Calculated properties

According to r2SCAN+rVV10, α-PbSnF4 (P4/nmm) has a magnetic moment per atom of 0.0 μ_B/atom.
According to r2SCAN+rVV10, Cu2MgGeSe4 (Pmn21) has a ρ_calc of 5.02 g/cc, an E_compound − E_competing phases of 27 meV/atom and a cohesive energy E_c of 3.68 eV/atom.
At the r2SCAN+rVV10 with independent particles and HSE06's gap, at 589 nm level, LiBeCl₃ (C2/m) (gap: HSE06, wavelength: 589, thickness: 500) shows a sub-direct-gap refractive index n(589 nm) of 1.72 and an optical birefringence at λ = 589 nm (provided ħω is below the direct bandgap) of 0.025.
At the r2SCAN meta-GGA level, calcium carbonate (R32) (remark: without LO-TO splitting) shows a maximum zone-center phonon frequency (no LO-TO splitting) of 1413 1/cm. Measurements on CaCO3 (Pnma) find a highest zone-centre phonon of 1575 cm⁻¹ (298 K, Raman spectroscopy).
According to r2SCAN meta-GGA, thallium perrhenate (I4₁/amd) has a ρ_calc of 6.02 g/cc, an E_compound − E_competing phases of 32 meV/atom and a cohesive energy E_c of 5.13 eV/atom. In experiments on TlReO4 (phase not stated), the density is 6.89 g/cm³.
At the r2SCAN meta-GGA level, Sn3P4 (P21/c) shows an E_form of 0.0 eV/atom.
According to r2SCAN meta-GGA, SrNi₃Cd₅ (I4mm) (remark: the magnetic order is undecided) has a magnetic moment per atom of 0.0 μ_B/atom.
According to r2SCAN meta-GGA, strontium zirconate (P4mm) has an E_form of -3.5 eV/atom. As measured, SrZrO3 (Pnma) has a formation enthalpy of -1767.3 kJ/mol, or -3.6634 eV/atom (298 K).